Computed values

cubic BP, -1.5% uniaxial strain parallel to [111] by PET-OMat-S (machine-learned potential) => volume 11.6 Å³ per atom [measured: unstrained BP (F-43m): volume = 11.77 Å³/atom (diffraction)]
GaAlIn2O6 in R3, No. 146, +2.4% (0001) biaxial strain, out-of-plane dimension fixed by HSE06@PBE => calculated band gap 2.94 eV
GaB5N6 in P-62m, No. 189, (11-20) in-plane biaxial strain of -2.4% by LDA (remark: doubtful) => mean electron mass 0.92 electron masses
ordered Hf0.5Ti0.5N in R3m, No. 160 by PBE => volume 13.5 Å³ per atom
Ni, (111) in-plane biaxial strain of +1.6% by PBE => lattice constant a 3.543 Å, density 8.768 g/cm³, mean distance to the nearest neighbour 2.484 Å, shortest distance from Ni to its first shell of neighbours 2.484 Å, longest distance from Ni to its first shell of neighbours 2.526 Å, strain normal to the (111) plane -0.939 % [measured: unstrained Ni (Fm-3m): a = 3.524 Å (powder, standard reference value, from (222) reflection, X-ray diffraction); unstrained Ni (fcc, Fm-3m): density = 8.908 g/cm³]
rock-salt InTe by r²SCAN => density of states within about 0.2 eV of the Fermi level 0.473 states/eV per atom, mean Fermi velocity 9.558 10⁵ m/s
2H-WSe2, (0001) in-plane biaxial strain of -1.5% by GFN1-xTB (tight binding) => volume 18.4 Å³ per atom [measured: unstrained WSe2 (P63/mmc): volume = 20.26 Å³/atom (diffraction)]
Sn2NiPdAg4 in Pm, No. 6, (001) in-plane biaxial strain of +1% by revTPSS => density of states within about 0.2 eV of the Fermi level 0.400 states/eV per atom